Within r2SCAN, orthorhombic Ag2PSe4 (space group No. 63) is found to have a cell volume per atom of 24.2 A^3/atom.
NbPdAs2 (space group Pnma) was studied in r2SCAN, where its cell volume per atom equals 16.8 A^3/atom.
triclinic C14H15BrN2O (space group No. 2) was studied in r²SCAN+rVV10, where its cell volume per atom equals 9.3 A^3/atom.
monoclinic Cu5Au2Zn4 (space group No. 12) was studied in r2SCAN, where its cell volume per atom equals 13.4 A^3/atom.
monoclinic Ba2ZrTe4 (space group No. 11) was studied in r²SCAN+rVV10, where its cell volume per atom equals 39.8 A^3/atom.
hexagonal LaAg2 (space group No. 191) was studied in r2SCAN, where its cell volume per atom equals 24.8 A^3/atom.
cubic Fr2RbEuF6 (space group No. 225) was studied in r2SCAN, where its cell volume per atom equals 23.6 A^3/atom.
monoclinic ordered Cs0.2Na0.8Br (space group No. 12) was studied in r²SCAN+rVV10, where its cell volume per atom equals 30.3 A^3/atom.
tetragonal K5CoO2Se (space group No. 123) was studied in r²SCAN+rVV10, where its cell volume per atom equals 26.7 A^3/atom.
tetragonal Pd2Cu5Au (space group No. 139) was studied in r2SCAN, where its cell volume per atom equals 13.2 A^3/atom.
tetragonal NiCu2Au (space group No. 123) was studied in r2SCAN, where its cell volume per atom equals 12.7 A^3/atom.
Within r2SCAN, monoclinic YMg3Sn6 (space group No. 11) is found to have a cell volume per atom of 25.4 A^3/atom.
Within r2SCAN, cubic ZnPuF6 (space group No. 225) is found to have a cell volume per atom of 18.0 A^3/atom.
Within r2SCAN, monoclinic ZrTi2Ni4As4 (space group No. 6) is found to have a cell volume per atom of 15.1 A^3/atom.
rhombohedral Zn3Ga2 (space group No. 166) was studied in r2SCAN, where its cell volume per atom equals 15.6 A^3/atom.
Within r2SCAN, tetragonal Zr2Be2Al (space group No. 127) is found to have a cell volume per atom of 15.8 A^3/atom.
orthorhombic Fe3Ni2Rh3 (space group No. 71) was studied in r2SCAN, where its cell volume per atom equals 12.7 A^3/atom.
monoclinic KPI4 (space group No. 5) was studied in r²SCAN+rVV10, where its cell volume per atom equals 40.6 A^3/atom.
Within r2SCAN, tetragonal Mg4MoPt15 (space group No. 123) is found to have a cell volume per atom of 15.2 A^3/atom.
Within r2SCAN, monoclinic BaGa2O4 (space group No. 9) is found to have a cell volume per atom of 16.3 A^3/atom.
Within r2SCAN, orthorhombic MoFe2B4 (space group No. 71) is found to have a cell volume per atom of 8.4 A^3/atom. In the lab, MoFe2B4 (Immm) shows a volume of 8.47 Å³/atom (diffraction).
Within r2SCAN, CaBe2Ge2-type CeNi2As2 is found to have a cell volume per atom of 16.6 A^3/atom.
Within r2SCAN, rhombohedral Na3In3TeS8 (space group No. 166) is found to have a cell volume per atom of 22.5 A^3/atom.
Within r²SCAN+U, tetragonal Cs2MnF4 (space group No. 139) is found to have a cell volume per atom of 19.8 A^3/atom.